Calculated properties

According to HSE06, wurtzite magnesium telluride (-3% strain applied along the [11-20] axis) has a lowest optical phonon frequency at Γ (imaginary shown as negative) of 39.16 1/cm.
According to PBEsol, Mg3V2O8 [Cmce] (+1.5% biaxial strain in the (100) plane) has an average volume per atom of 11.2 Å³ per atom.
At the r2SCAN level, VPtNi [P-6m2] shows a lowest optical phonon frequency at Γ (imaginary shown as negative) of 67.95 1/cm.
At the PBEsol level, Nb$_3$TiC$_2$N$_2$ [Pmm2] shows a calculated band gap of 0.00 eV.
According to HSE06, ScZrZn$_2$ [Amm2] has a N(E) within ~0.2 eV of E$_F$ of 0.570 states/eV per atom and a mean Fermi velocity ⟨v$_F$⟩ of 3.391 10⁵ m/s.
At the LMBJ level, spinel CdIn2O4 [Fd-3m] (+2% biaxial strain in the (110) plane) shows a calculated band gap of 3.10 eV.
At the r²SCAN+rVV10 level, PbIn$_2$S$_2$Te$_2$ [R3m] shows an E$_f$ of -0.51 eV atom⁻¹.
At the HSE06 level, KAgO2 [C2/c] shows a lowest optical phonon frequency at Γ (imaginary shown as negative) of 95.08 1/cm.
At the SCAN level, fluorite-type stannic oxide [Fm-3m] shows a ΔE relative to Cc of -253.2 meV/atom.
According to r2SCAN, Cs$_2$NaIrCl$_6$ [Fm-3m] (+1.6% strain applied along the [110] axis) has an ε$_s$ of 6.4.
According to r²SCAN+D3(BJ), Hf$_4$InGaC$_2$ [P-6m2] has a calculated band gap of 0.00 eV.
According to AM05, hexagonal close-packed ruthenium metal (-2% strain applied along the [1-100] axis) (remark: doubtful) has a strain-induced change in total energy of 9.497 meV/atom.
At the PBEsol+DMFT level, MoSi$_5$C$_6$ [P3m1] shows a largest lasting magnetic moment of any d shell in the paramagnetic regime of 0.160 μ_B, a max. d-shell μ$_{inst}$ of 1.751 μ_B and an effective mass enhancement of 1.127.
In experiments on CaCO3 (R-3c), the volume is 12.26 Å³/atom (diffraction). According to PET-MAD-S 1.6 (machine-learned potential), calcite (calcium carbonate) has an average volume per atom of 12.3 Å³ per atom.
At the r2SCAN level, MnCoNiMg [F-43m] shows a magnetic moment of 1.18 μB per atom.
At the HSE06 level, WMo$_2$Pt [P4$_2$/mmc] shows a N(E) within ~0.2 eV of E$_F$ of 0.698 states/eV per atom.
According to PBEsol, Hf$_2$PtS$_4$Se$_2$ [C2/m] (remark: doubtful: it includes the strain energy of another functional's geometry) has an E$_f$ of -1.12 eV atom⁻¹.
At the PET-OMAD-S (machine-learned potential) level, TiNb$_5$Al$_2$C$_4$ [P3m1] shows an average volume per atom of 13.2 Å³ per atom.
According to PBEsol, SrV2O6 [C2/m] has an average nearest-neighbor distance at the 6-coordinate Sr site of 2.462 angstrom.
According to HISS, CaMnF6 [R-3] has a lowest optical phonon frequency at Γ (imaginary shown as negative) of 48.38 1/cm.
According to r2SCAN, CsTlCu2Br3Cl [P1] has a maximum distance from Cl to its first-shell neighbors of 2.124 angstrom.
At the r2SCAN level, AgMg$_2$GaO$_4$ [I-42m] shows an E$_f$ of -2.09 eV atom⁻¹.
According to r2SCAN, Tl$_2$SnPbSe$_3$ [Cm] (at the lattice parameters of Tl$_2$SnPbS$_3$) has a lowest optical phonon frequency at Γ (imaginary shown as negative) of 34.67 1/cm.
According to optB86b-vdW, Hf$_2$NbTiN$_4$ [Pmm2] (remark: doubtful: it includes the strain energy of another functional's geometry) has an E$_f$ of -1.76 eV atom⁻¹.
At the SevenNet-0 (machine-learned potential) level, Mg$_2$AuCu$_3$ [R-3m] shows a lowest optical phonon frequency at Γ (imaginary shown as negative) of 56.77 1/cm.
At the r2SCAN level, Ba$_6$Sr$_2$MgCa$_3$ [Imm2] (+0.75% strain applied along the [100] axis) shows an average volume per atom of 52.9 Å³ per atom.
According to HSE06, MgSc$_2$Pt$_2$ [Immm] has a N(E) within ~0.2 eV of E$_F$ of 0.588 states/eV per atom.
According to N12, Zr$_2$Co [I4/mmm] has a N(E) within ~0.2 eV of E$_F$ of 1.141 states/eV per atom, a mean Fermi velocity ⟨v$_F$⟩ of 2.826 10⁵ m/s, a spin polarization P close to the Fermi level of -11.95 %, a G$_H$ of 38.72 GPa, an isotropic Young's modulus in the Voigt–Reuss–Hill (VRH) scheme of 105.3 GPa and an elastic constant C$_{11}$ of 222.7 GPa.
According to rev-vdW-DF2, Cs$_3$AuCl$_2$ [I4/mmm] has an average volume per atom of 44.5 Å³ per atom.
At the PET-OMAD-S (machine-learned potential) level, Zn₄Cd₂TeSSe₄ [P1, #1] shows a B$_0$ of 57 GPa.
At the DSH level, ScAl$_2$N$_3$ [P-6m2] (+0.75% strain applied along the [1-100] axis) shows a calculated lowest direct band-gap energy E$_{dir}$ of 4.036 eV.
At the PBEsol level, Pd$_2$AuAl [P4/mmm] shows an elastic constant C$_{13}$ of 162.4 GPa, an elastic constant C$_{33}$ of 213.2 GPa, an elastic constant C$_{44}$ of 81.76 GPa, a Drude ħω_p (rms average over x, y and z) of 6.593 eV, an ab-plane unscreened plasma frequency of 6.178 eV and a Drude plasma energy ħω_p along the c axis of 7.353 eV.